DFT results

## CsKTe3 in Cmc21
PBEsol results
volume: 39.7 Å³ per atom

## La3Cu2Zn7 in C2/m, monoclinic
PBEsol results
remark: doubtful: it relaxed to a cell whose proportions differ from the given one's by over 8%
volume: 18.2 Å³ per atom

## Na2ZnSnS4 in I-42m, tetragonal
r2SCAN results
volume: 24.7 Å³ per atom

## ordered CuSbSe0.75S0.25Te in Pm, monoclinic
rev-vdW-DF2 results
volume: 25.6 Å³ per atom

## CsCdBrCl2 in P4/mmm, tetragonal
PET-OMAD-S (machine-learned potential) results
volume: 29.8 Å³ per atom

## cubic perovskite BaRuO3 in Pm-3m
PBEsol results
remark: doubtful
volume: 12.6 Å³ per atom
measured: BaRuO3 (R-3m): volume 13.78 Å³/atom (diffraction)

## Ir2Si in Pnma, orthorhombic
N12 results
volume: 13.4 Å³ per atom

## LaSn in P2_1/m, monoclinic
vdW-DF3-opt1 results
volume: 31.1 Å³ per atom